bismuth manganite [R3] | r2SCAN+rVV10 (remark: not the ground state) | computed band gap E_g 0.58 eV; vs lab value: BiMnO3 (monoclinic distorted perovskite, C2/c): band gap = 0.9 eV (powder, soft X-ray emission and absorption)
NCl [P-1] | rev-vdW-DF2 | mass density 1.743 g/cm3 | ⟨d_NN⟩ 1.559 Å
C4H5BrClN3 [P-1], +4.5% biaxial strain in the (001) plane, other dimensions held | HSE06+D3 | ⟨d_NN⟩ 1.237 Å | shortest bond length from Br to its first coordination sphere 1.870 Å | maximum first-shell Br–neighbour separation r_max 1.870 Å
In2Ga2AsSb3 [R-3m], -2.25% uniaxial strain along [0001] | r2SCAN-L (remark: doubtful) | density of states within about 0.2 eV of the Fermi energy 0.605 states/eV per atom